DFT results

Measurements on NaCrS2 (R-3m) find an ordered moment of 2.48 μB (for Cr, powder neutron diffraction).
Task: estimate the DFT-HSE06 result for NaCrS2 in P-3m1, trigonal.
Answer: second-order elastic constant C44 29.86 GPa, highest spin magnetic moment among all atomic sites 3.000 μ_B, isotropic Poisson ratio (VRH) 0.240, speed of sound (longitudinal, polycrystalline) 6.090 km s⁻¹, polycrystalline transverse sound velocity 3.561 km s⁻¹ and elastic-constant Debye temperature TD 448.6 K

Task: estimate the SevenNet-l3i5 (machine-learned potential) result for Ta2PdSi2 in P4/mbm, tetragonal.
Answer: ΔHf -0.48 eV/atom

Task: estimate the SevenNet-0+D3(BJ) (machine-learned potential) result for Cd2Al2SiGeO8F2 in C2, monoclinic.
Answer: volume per atom 11.1 A^3/atom

Task: estimate the DFT-PBEsol result for B1 TaC ((111) in-plane biaxial strain of -1.2%).
Answer: DOS within ~0.2 eV of EF 0.299 states/eV per atom, avg. Fermi velocity vF 9.863 10⁵ m/s, total energy per atom referenced to zero strain 6.671 meV/atom and average in-plane stress (tensile positive) -8.309 GPa

Q: What does HISS give for CuAuInAlTe4 in I-4, tetragonal ((110) in-plane biaxial strain of -1.6%)?
A: The computed energy band gap is 1.11 eV.

Q: What does DFT-PBEsol give for Hf2IrRhMn2Ga2 in P-4m2, tetragonal?
A: The ΔHf is -0.48 eV/atom.

Q: What does PET-OMAD-S (machine-learned potential) give for GaAlSTeSe in P1, triclinic (ordered P1 structure with 36% unlike-atom pairs)?
A: The volume per atom is 25.7 A^3/atom.

Q: What does r²SCAN+D3(BJ) give for TiSn2NbSe8 in P3m1, trigonal (with the lattice vectors of TiSn2NbS8)?
A: The bulk modulus B is 76 GPa.

Q: What does DSH give for BaSrCa2Bi2O in I4mm, tetragonal (with the lattice vectors of BaSrCa2Sb2O)?
A: The computed energy band gap is 1.07 eV.

Q: What does DFT-r2SCAN give for Mg4RhPd2Ag in R-3m, rhombohedral ((0001) in-plane biaxial strain of +1%)?
A: The volume per atom is 16.1 A^3/atom.

Q: What does DFT-PBEsol give for CrMoRu6 in P-6m2, hexagonal (uniaxially strained by +1% along [11-20])?
A: The DOS within ~0.2 eV of EF is 1.062 states/eV per atom, the total energy per atom referenced to zero strain is 1.900 meV/atom and the longitudinal stress in uniaxial tension (+) or compression (−) is 4.390 GPa.

Task: estimate the BLYP result for IrCo4Al5 in P4/mmm, tetragonal.
Answer: DOS within ~0.2 eV of EF 0.501 states/eV per atom

Task: estimate the DFT-PBEsol result for PuCd3 in Pm-3m, cubic (remark: not the ground state).
Answer: DOS within ~0.4 eV of EF 2.686 states/eV per atom and highest spin magnetic moment among all atomic sites 5.322 μ_B

When unstrained Mg2Si (Fm-3m) is measured, the volume is 21.34 Å³/atom (diffraction).
Task: estimate the DFT-r2SCAN result for Mg2Si in Pnma (-0.8% uniaxial strain along [001]).
Answer: volume per atom 19.4 A^3/atom

Q: What does DFT-r2SCAN give for PbSn2ZnTe4 in P4mm, tetragonal (at p = 4 GPa)?
A: The computed energy band gap is 0.00 eV.

Q: What does PBE0 give for SrZrO3 in Pnma (+3% biaxial strain in the (100) plane)?
A: The computed energy band gap is 5.73 eV.

Task: estimate the DFT-PBEsol result for CdMg5Se6 in P3m1.
Answer: second-order elastic constant C33 77.50 GPa, second-order elastic constant C44 13.08 GPa, isotropic Poisson ratio (VRH) 0.360, speed of sound (longitudinal, polycrystalline) 4.310 km s⁻¹, polycrystalline transverse sound velocity 2.017 km s⁻¹ and elastic-constant Debye temperature TD 226.8 K

Task: estimate the rev-vdW-DF2 result for ZrMo2O8 in P-3m1 (remark: doubtful: the cell is unstable against strain in DFT).
Answer: Hill shear modulus 8.32 GPa, modulus of elasticity (Hill average) 22.90 GPa, second-order elastic constant C11 102.2 GPa, second-order elastic constant C12 68.73 GPa, second-order elastic constant C13 21.23 GPa and second-order elastic constant C33 13.87 GPa

Q: What does DFT-HSE06 give for Rb4HfS4 in I-42m?
A: The lattice constant a is 7.847 Å, the lattice parameter c is 13.44 Å, the theoretical density is 2.604 g/cm^3, the mean nearest-neighbour distance is 2.764 Å, the minimum distance from Rb to its nearest neighbors is 3.212 Å and the longest Rb bond length in the first coordination shell is 3.238 Å.

Q: What does MS-B86bl give for In4Ga2Se5S in P3m1 (at 8 GPa) (remark: doubtful)?
A: The electron effective mass is 0.36 m_e.

Q: What does EAM (force field) give for Fe5Pt4Pd in Pmmm (remark: without LO-TO splitting)?
A: The ω_max(Γ) is 241 cm⁻¹.

Q: What does DFT-PBEsol give for CeCoSb2 in P4/nmm, tetragonal ((110) in-plane biaxial strain of -0.8%)?
A: The DOS within ~0.2 eV of EF is 0.957 states/eV per atom, the spin polarization around the Fermi energy is -5.26 %, the highest spin magnetic moment among all atomic sites is 0.990 μ_B, the total energy per atom referenced to zero strain is 1.672 meV/atom and the average in-plane stress (tensile positive) is -1.484 GPa.

Q: What does rigid-ion Morse (force field) give for ScZn3AlO6 in R3m (-0.75% biaxial strain in the (11-20) plane)?
A: The volume per atom is 10.9 A^3/atom.

Task: estimate the v2-sregTM result for SrHfSb in I4/mmm, tetragonal.
Answer: DOS within ~0.2 eV of EF 0.839 states/eV per atom

Measurements on Li2In2SiS6 (Cc) find a volume of 21.87 Å³/atom (296 K, diffraction).
Q: What does DFT-HSE06 give for Li2In2SiS6 in Cc, monoclinic?
A: The volume per atom is 22.5 A^3/atom.

When Mn3Si2Te6 (P-31c) at ambient pressure is measured, the ordered moment is 4.55 μB (for Mn, neutron diffraction).
Q: What does DFT-HSE06 give for Mn3Si2Te6 in P-31c, trigonal (at p = 1.5 GPa) (remark: not the ground state)?
A: The highest spin magnetic moment among all atomic sites is 4.398 μ_B.

Task: estimate the HSE06+D3 result for Bi2Sb4SeTe8 in Cm, monoclinic ((001) in-plane biaxial strain of +2.4%).
Answer: volume per atom 33.1 A^3/atom

Q: What does rVV10 give for oxammite (C2H10N2O5) ((100) in-plane biaxial strain of +0.8%)?
A: The directional harmonic mean hole mass ⟨1/mh*⟩⁻¹ is 4.404 m_e, the total energy per atom referenced to zero strain is 0.180 meV/atom and the average in-plane stress (tensile positive) is 0.441 GPa.

Q: What does DFT-r2SCAN give for Cs3AsO2S2 in Imm2?
A: The electron effective mass is 0.43 m_e.

Q: What does DFT-PBEsol give for NbIrSi in Pnma, orthorhombic (with the lattice vectors of ZrIrSi)?
A: The bulk modulus B is 184 GPa.

Task: estimate the MACE-MPA-0 (machine-learned potential) result for TiAg2Al4 in R-3m, rhombohedral.
Answer: softest optical mode frequency at q = 0 (negative if unstable) 67.34 cm⁻¹

Task: estimate the DFT-PBEsol result for CsKH2I4 in I422, tetragonal.
Answer: directional harmonic mean hole mass ⟨1/mh*⟩⁻¹ 0.812 m_e, Hill shear modulus 3.63 GPa, modulus of elasticity (Hill average) 9.67 GPa, second-order elastic constant C11 14.99 GPa and second-order elastic constant C12 12.20 GPa